According to PET-OMat-S (machine-learned potential), α-GeTe (R3m) has a volume of 28.3 Å³ per atom. Experimentally, GeTe (Fm-3m) has a volume of 27.16 Å³/atom (diffraction).